Simulation summary

NiCaBa [P2₁/m], -1% uniaxial strain along [100] by SevenNet-0 (machine-learned potential) (remark: doubtful: it relaxed to a cell whose proportions differ from the given one's by over 8%; without LO-TO splitting) -> highest phonon wavenumber at q = 0 (without LO–TO splitting) 180 cm⁻¹
YB₂C₂ [P4/mbm], on the lattice of LaB2C2 by r2SCAN -> theoretical energy band gap 0.00 eV [experiment: unstrained YB2C2 (P4/mbm): band gap 0 eV (a metal, no gap)]
Cu₄AuZr [P6/mmm] by r2SCAN -> N(E) within ~0.2 eV of EF 0.475 states/eV per atom
kotulskite (PdTe) [P63/mmc], +1% biaxial strain in the (0001) plane by rev-vdW-DF2 -> theoretical energy band gap 0.00 eV [experiment: unstrained PdTe (P63/mmc): band gap 0 eV (a metal, no gap)]
Ga₂Li₂Se₃Te [C2], +2% biaxial strain in the (010) plane by r2SCAN -> lowest optical-branch frequency at the BZ center (negative for an imaginary mode) 67.52 cm⁻¹, mean high-frequency relative permittivity 5.739, direction-averaged n(0) 2.396
α-quartz germanium dioxide, +3% biaxial strain in the (0001) plane, other dimensions held by HSE06 -> lowest optical-branch frequency at the BZ center (negative for an imaginary mode) 107.6 cm⁻¹
Zr₃N₂ [R3̄c] by r2SCAN -> ΔEf -1.59 eV atom⁻¹
MoW₂TaP₄ [P6̄m2] by PBEsol -> N(E) within ~0.2 eV of EF 0.403 states/eV per atom, isotropic shear modulus μ (Hill approximation) 143.8 GPa, Hill Young's modulus EH 359.9 GPa, C11 358.3 GPa, C12 137.6 GPa, C13 181.1 GPa
ZnMgSi₂N₄ [I4̄] by PBEsol -> lowest optical-branch frequency at the BZ center (negative for an imaginary mode) 203.8 cm⁻¹, mean κ_lat (T = 300 K) 38.19 W/(m·K), κ_lat ⊥ c at 300 K 38.59 W/(m·K), lattice thermal conductivity in the c direction at 300 K 37.37 W/(m·K), mean κ_lat of the monoisotopic crystal at T = 300 K 40.44 W/(m·K)
AgGeSb [P213] by r2SCAN -> theoretical energy band gap 0.00 eV
BiAg₂AsO₆ [C2], +2.4% uniaxial strain along [100] by PBEsol -> strain-induced change in total energy 3.007 meV per atom, uniaxial stress (tension positive) 3.004 GPa
CuPdSc [I4mm] by PBEsol -> ΔEf -0.57 eV atom⁻¹
NiCN2 [R-3m], -3% biaxial strain in the (0001) plane by MACE-MPA-0 (machine-learned potential) -> V/N 9.2 Å3/atom [experiment: unstrained NiCN2 (P63/mmc): volume 9.98 Å³/atom (293 K, diffraction)]
PbSn₃S₈ [P422] by PBEsol -> N(E) within ~0.4 eV of EF 0.072 states/eV per atom, isotropic shear modulus μ (Hill approximation) 23.17 GPa, Hill Young's modulus EH 61.61 GPa, largest normal-mode wavenumber at the simulation cell's Brillouin-zone center 471.6 cm⁻¹, Poisson's ratio from the Hill-averaged bulk and shear moduli 0.330, longitudinal wave velocity of the polycrystalline aggregate 4.206 km s⁻¹
FeCr2SnO6 [R3] by r²SCAN+rVV10 -> V/N 10.4 Å3/atom
CdFe₂Y₃ [P4/mmm] by PET-OMat-S (machine-learned potential) -> ΔEf -0.01 eV atom⁻¹
PbZnBa₂ [Fm3̄m] by HSE12+SOC (remark: without LO-TO splitting) -> highest phonon wavenumber at q = 0 (without LO–TO splitting) 84 cm⁻¹
Ga₂Au₂Ba [I4/mmm] by HSEsol -> N(E) within ~0.2 eV of EF 0.464 states/eV per atom
AlGaSeS [P3m1] by PBEsol+D3(BJ) (remark: without LO-TO splitting) -> highest phonon wavenumber at q = 0 (without LO–TO splitting) 439 cm⁻¹
Rh₂SbAsSe₂ [P2₁] by optB86b-vdW -> mh* (harmonic average over directions) 0.336 m_0
WCs₂O₂S₂ [C2/c], -0.75% biaxial strain in the (001) plane by DD-RSH-CAM+SOC -> theoretical minimum vertical band gap 5.217 eV
TiWTa₂ [F4̄3m] by PBEsol (remark: without LO-TO splitting) -> highest phonon wavenumber at q = 0 (without LO–TO splitting) 231 cm⁻¹
palladium(II) selenide [P4₂/mmc], at 6 GPa by PBEsol -> a-axis lattice constant 3.512 Å, c 6.491 Å, mass per unit volume 7.692 g/cm³, avg. NN distance rNN 2.391 Å, minimum first-shell distance around Pd 2.391 Å, distance from palladium to the furthest atom in its first coordination sphere 2.391 Å [experiment: PdSe (P42/m) at ambient pressure: density 7.8 g/cm³]
Ir₃Pd₃GeSi₂ [P6̄], on the lattice of Pd3Ni3GeSi2 by BEEF-vdW -> N(E) within ~0.2 eV of EF 0.623 states/eV per atom
In₂PTe [P4/mmm] by r2SCAN -> V/N 25.5 Å3/atom
Sr2MnO3 [Immm], +1% uniaxial strain along [010], other dimensions held by r2SCAN -> N(E) within ~0.2 eV of EF 0.101 states/eV per atom, spin polarisation in the vicinity of the Fermi level 5.01 %, largest local spin magnetic moment μ_spin 3.242 μ_B, strain-induced change in total energy 0.984 meV per atom, uniaxial stress (tension positive) 2.264 GPa
Sn₂SiGe₅ [Cm] by GFN1-xTB (tight binding) (remark: without LO-TO splitting) -> highest phonon wavenumber at q = 0 (without LO–TO splitting) 343 cm⁻¹
silicon tetrafluoride [I4̄3m], at 6 GPa by HSE06+D3 (remark: without LO-TO splitting) -> highest phonon wavenumber at q = 0 (without LO–TO splitting) 992 cm⁻¹
ZnSe [R3m], +1% biaxial strain in the (0001) plane by r2SCAN -> strain-induced change in total energy 1.881 meV per atom, ⟨σ∥⟩ (tension positive) 1.305 GPa
InKO₂ [Pna2₁] by PBEsol -> CBM effective mass 0.35 m_0
PtCuPd₄Fe₂ [Cmmm], at 8 GPa by r2SCAN -> a-axis lattice constant 5.415 Å, unit-cell edge length b 7.340 Å, c 5.444 Å, mass per unit volume 12.22 g/cm³, avg. NN distance rNN 2.648 Å, minimum first-shell distance around Pt 2.671 Å
HfRb₂Cl₂I₄ [C2/m], +0.5% uniaxial strain along [100] by PBEsol (remark: without LO-TO splitting) -> highest phonon wavenumber at q = 0 (without LO–TO splitting) 290 cm⁻¹